{"compound": "Ti", "space_group": "Im-3m", "system": "at 2 GPa", "method": "optB88-vdW", "volume [Å³ per atom]": 17, "experiment": "Ti (Im-3m) at ambient pressure: volume 17.68 Å³/atom (298 K, diffraction)"}
{"compound": "CsRbPb₂I₆", "space_group": "P4/mmm", "method": "PET-OMat-S+D3(BJ) (machine-learned potential)", "volume [Å³ per atom]": 50}
{"compound": "TaNb₂VO₁₀", "space_group": "Pm", "system": "uniaxial strain ε = +1.2% along [010]", "method": "PET-OMat-S+D3(BJ) (machine-learned potential)", "volume [Å³ per atom]": 14}
{"compound": "Sc₃In₂Ga₃", "space_group": "P6̄m2", "system": "uniaxial strain ε = +2% along [0001]", "method": "LDA", "volume [Å³ per atom]": 20}
{"compound": "CSi₂", "space_group": "Imma", "method": "PBEsol", "volume [Å³ per atom]": 12}
{"compound": "lanthanum scandate", "space_group": "C2/m", "system": "external pressure of 12 GPa", "method": "PBE", "volume [Å³ per atom]": 13, "experiment": "LaScO3 (Pnma) at ambient pressure: volume 13.31 Å³/atom (diffraction)"}
{"compound": "BiRuO3", "space_group": "R3c", "system": "-1.5% biaxial strain in the (0001) plane", "method": "PBE", "volume [Å³ per atom]": 12}
{"compound": "L10 NiCu", "space_group": "P4/mmm", "system": "(100)-plane biaxial strain: +3%", "method": "LDA", "volume [Å³ per atom]": 11}
{"compound": "FeCo2Se4", "space_group": "C2/m", "method": "PET-OMat-S (machine-learned potential)", "volume [Å³ per atom]": 17}
{"compound": "YLuO₃", "space_group": "P3m1", "system": "uniaxial strain ε = +2.4% along [0001]", "method": "r2SCAN", "volume [Å³ per atom]": 13}
{"compound": "Sr4MnFeO6", "space_group": "Cc", "method": "PBE+U", "volume [Å³ per atom]": 16}
{"compound": "MnCoB₂", "space_group": "Pmn2₁", "system": "uniaxial strain ε = -1% along [100]", "method": "PBEsol", "volume [Å³ per atom]": 8}
{"compound": "MgAg₂La", "space_group": "Fm3̄m", "method": "LDA", "volume [Å³ per atom]": 22}
{"compound": "Sn₅Si₂C", "space_group": "P3m1", "method": "PBEsol", "volume [Å³ per atom]": 26}
{"compound": "Sr₂ZrPbO₆", "space_group": "P4/mmm", "method": "PBEsol", "volume [Å³ per atom]": 15}
{"compound": "MoCrAlC", "space_group": "P63mc", "method": "MACE-MPA-0 (machine-learned potential)", "volume [Å³ per atom]": 12}
{"compound": "B₂NSb", "space_group": "P6̄m2", "method": "r2SCAN+rVV10", "volume [Å³ per atom]": 16}
{"compound": "Al₅BN₃P₃", "space_group": "Cm", "system": "external pressure of 12 GPa", "method": "LDA", "volume [Å³ per atom]": 12}
{"compound": "InGaN₂", "space_group": "Cm", "system": "uniaxial strain ε = -1.5% along [001]", "method": "PBEsol", "volume [Å³ per atom]": 13}
{"compound": "gold monosulfide", "space_group": "P6₃mc", "method": "PBE", "volume [Å³ per atom]": 23}
{"compound": "FeCoSi4", "space_group": "R-3m", "system": "+2.4% biaxial strain in the (0001) plane", "method": "PBE", "volume [Å³ per atom]": 13}
{"compound": "BeSc₂P₂S", "space_group": "P6̄m2", "method": "PET-MAD-S 1.6+D3(BJ) (machine-learned potential)", "volume [Å³ per atom]": 21}
{"compound": "zinc silicon nitride", "space_group": "R3m", "method": "PBE", "volume [Å³ per atom]": 11}
{"compound": "Fe2CoPd", "space_group": "P4/mmm", "method": "MACE-MPA-0 (machine-learned potential)", "volume [Å³ per atom]": 13}